Computed values

PET-OMat-S (machine-learned potential) gives Fe5Co2Ni (R3m) a volume of 11.4 Å³ per atom. MACE-MPA-0 (machine-learned potential) gives ordered Cs2Cd0.5Zn0.5Si (No. 12) a volume of 39.4 Å³ per atom. rev-vdW-DF2 predicts that Mn2GeBr6 (No. 162) has a volume of 27.4 Å³ per atom. SG4 gives SnAuBa (No. 47) a volume of 30.3 Å³ per atom. r²SCAN gives Ru3HfC (No. 221) ((110) biaxial strain, ε = +1.6%) a volume of 13.7 Å³ per atom. As measured, C6H4Br2O2Se (Pc) at ambient pressure has a volume of 13.96 Å³/atom (120 K, diffraction). HSE06+D3(BJ) gives C6H4Br2O2Se (No. 7) (P = 1.5 GPa) a volume of 12.5 Å³ per atom. r²SCAN gives ScAgIn2 (P4/mmm) (P4/mmm order with 67% unlike pairs) a volume of 21.1 Å³ per atom. r2SCAN+rVV10 predicts that SiSb2Te4 (No. 160) (R3m chemical order, 30% hetero-pairs) has a volume of 30.4 Å³ per atom. Experimentally, unstrained BiIn (P4/nmm) has a volume of 29.88 Å³/atom (diffraction). PET-OMat-S (machine-learned potential) predicts that BiIn (No. 129) ((100) biaxial strain, ε = -1.2%) has a volume of 31.2 Å³ per atom. GGA-PBEsol predicts that Co6MnV (No. 187) has a volume of 10.1 Å³ per atom. In experiments on VNi3 (I4/mmm), the volume is 11.31 Å³/atom (diffraction). SevenNet-l3i5 (machine-learned potential) predicts that D022 VNi3 (I4/mmm) has a volume of 11.1 Å³ per atom. In experiments on HgCu2GeS4 (I-42m), the volume is 19.84 Å³/atom (diffraction). r2SCAN+D3(BJ)-ATM+SOC gives stannite HgCu2GeS4 (No. 121) a volume of 19.6 Å³ per atom. GGA-PBEsol gives ordered Mg0.75Hg0.25S0.25Se0.75 (No. 6) a volume of 25.9 Å³ per atom. PET-OMat-S (machine-learned potential) gives In8Zn (No. 139) (P = 2 GPa) a volume of 25.2 Å³ per atom. DFT-LDA gives Ga4Sc5 (No. 12) a volume of 18.3 Å³ per atom. MACE-MPA-0 (machine-learned potential) predicts that NiRu2Hf3 (No. 123) has a volume of 16.7 Å³ per atom.